Within PET-MAD-S 1.6 (machine-learned potential), half-Heusler lithium zinc nitride is found to have a V/N of 9.6 Å^3/atom. In experiments on it, the volume is 9.67 Å³/atom (diffraction).
rhombohedral Cs3Ag3As2 (cesium silver arsenide) in R-3m was studied in DD-RSH-CAM, where its calculated band gap equals 2.34 eV.
monoclinic bismuth dioxide in C2/c (-2.4% uniaxial strain along [100], other dimensions held) was studied in DD-RSH-CAM, where its calculated min. direct gap equals 3.048 eV. Experiment gives unstrained BiO2 (monoclinic, C2/c) an optical gap of 2.0 eV (powder, UV-Vis diffuse reflectance).
Within r2SCAN, monoclinic Cs2H2SeS in Pm is found to have a V/N of 32.8 Å^3/atom.